{"compound": "cubic MnCoNi2 intermetallic", "space_group": "F-43m, No. 216", "system": "(110) surface, 7.9 Å thick", "method": "MEAM (force field)", "surface energy [J/m2]": 1.58}
{"compound": "Ge-I", "expt.": "volume 22.63 Å³/atom (298 K, diffraction)", "method": "LDA", "volume [Å³/atom]": 22.6}
{"compound": "CaZn5", "space_group": "P6/mmm", "method": "PBE", "remark": "doubtful", "density of states within about 0.4 eV of the Fermi level [states/eV per atom]": 0.340}
{"compound": "rhombohedral copper silver oxide (Cu3AgO2)", "space_group": "R-3m, No. 166", "method": "PBE+U", "remark": "doubtful: it relaxed to a cell whose proportions differ from the given one's by over 8%", "electron effective mass [m_e]": 3.89}
{"compound": "HfZr2Si3N8", "space_group": "Pm", "method": "PBEsol", "static dielectric constant": 12.0}
{"compound": "tetragonal calcium cobalt nickel arsenide (CaCoNiAs2)", "space_group": "I-4m2, No. 119", "system": "(100) surface, 6.0 Å thick", "method": "PBEsol", "remark": "doubtful", "largest spin moment on one atom [μB]": 0.000}
{"compound": "tetragonal B5CLa", "space_group": "P4mm, No. 99", "method": "PBE", "elastic constant C33 [GPa]": 531.7, "elastic constant C44 [GPa]": 97.60}
{"compound": "wurtzite BP", "space_group": "P6_3mc, No. 186", "expt.": "BP (F-43m): band gap 2.0 eV (300 K)", "method": "PBE", "theoretical band gap [eV]": 1.08}
{"compound": "cubic perovskite BaO3Sn", "expt.": "bulk modulus 145.87 GPa (cubic, ceramic, 298 K, about 95% dense, derived from measured E and G)", "method": "r2SCAN", "bulk modulus [GPa]": 158}
{"compound": "Ga6S3SeTe2", "system": "free-standing 2D crystal", "method": "r2SCAN", "mean distance to the nearest neighbour [Å]": 2.443, "height between the outermost atoms [Å]": 4.784, "lattice constant a [Å]": 6.585, "mean distance from Te to its 3 nearest neighbours [Å]": 2.616, "mean distance from Se to its 3 nearest neighbours [Å]": 2.428}
{"compound": "tetragonal copper lead oxide (CuPbO2)", "space_group": "P4mm, No. 99", "system": "free-standing 2D crystal, 1L", "method": "LDA", "remark": "doubtful", "work function [eV]": 5.80}
{"compound": "orthorhombic ordered Cs0.5Rb0.5Cl0.75Br0.25", "space_group": "Pmm2, No. 25", "system": "neutral Rb self-interstitial (Rb_i), +0.8% biaxial strain in the (100) plane ({110} in the parent tetragonal cell), 32-atom supercell, referenced to the pure elements", "method": "PBE", "formation energy [eV]": 2.59}
{"compound": "monoclinic ordered Mg0.25Zn0.75O", "space_group": "Cm, No. 8", "method": "MACE-MPA-0 (machine-learned potential)", "formation energy [eV/atom]": -1.87}
{"compound": "tetragonal ordered SrHf0.5Zr0.5O3", "space_group": "I4/m, No. 87", "system": "(100) surface, 8.6 Å thick", "method": "r2SCAN", "remark": "doubtful: it includes the strain energy of another functional's geometry", "surface energy [J/m2]": 1.36}
{"compound": "alpha-quartz GeO2", "space_group": "P3_121, No. 152", "expt.": "formation enthalpy -550 kJ/mol (298 K, thermochemical tables)", "method": "PBE", "formation energy [eV/atom]": -1.56}
{"compound": "hexagonal MoSi2", "system": "(0001) surface, 11.0 Å thick", "method": "PBE", "surface energy [J/m2]": 2.00}